DFT results

SG4 predicts that H6IrLi2Na in P-3m1 has a V/N of 11.4 Å³/atom. SevenNet-0 (machine-learned potential) predicts that BaBi2PdO5 in P4/mbm has a V/N of 15.5 Å³/atom. DFT-PBEsol predicts that B20 cobalt monogermanide in P213 (-1.2% biaxial strain in the (001) plane) has a V/N of 11.8 Å³/atom. DFT-HSE06 gives FLiSeSr in P4/nmm a V/N of 19.1 Å³/atom. PET-OMAD-S+D3(BJ) (machine-learned potential) gives C10H16O5 in P1 (remark: doubtful: the cell isn't fully relaxed) a V/N of 8.1 Å³/atom. Experimentally, C10H16O5 (P1) has a volume of 8.60 Å³/atom (200 K, diffraction). DFT-r2SCAN predicts that Pb3S4Sn in Pm-3m has a V/N of 26.1 Å³/atom. SG4 gives kesterite-type CZTS (-2.4% uniaxial strain along [110]) a V/N of 19.2 Å³/atom. Experiment gives unstrained Cu2ZnSnS4 (I-4) a volume of 20.02 Å³/atom (293 K, diffraction). DFT-r2SCAN predicts that CuScSeTe in R3m has a V/N of 27.1 Å³/atom. DFT-r2SCAN gives Cu4RhTi in F-43m a V/N of 12.5 Å³/atom. DFT-HSE06 gives B3N4Sc in P-43m a V/N of 7.7 Å³/atom. DFT-PBEsol predicts that pyrochlore bismuth iridate (+1.5% biaxial strain in the (111) plane) has a V/N of 12.7 Å³/atom. MACE-MPA-0 (machine-learned potential) predicts that zinc-blende AlP in F-43m has a V/N of 20.7 Å³/atom. DFT-PBEsol gives BaCo2H6 in P6/mmm a V/N of 9.6 Å³/atom. CHGNet 0.3.0 (machine-learned potential) predicts that manganese aluminum in Pm-3m has a V/N of 12.9 Å³/atom. PET-OMat-S (machine-learned potential) gives P4SiSnZn2 in I-4 a V/N of 21.2 Å³/atom. HSEsol gives WNi4Ag3 in I4/mmm a V/N of 13.2 Å³/atom.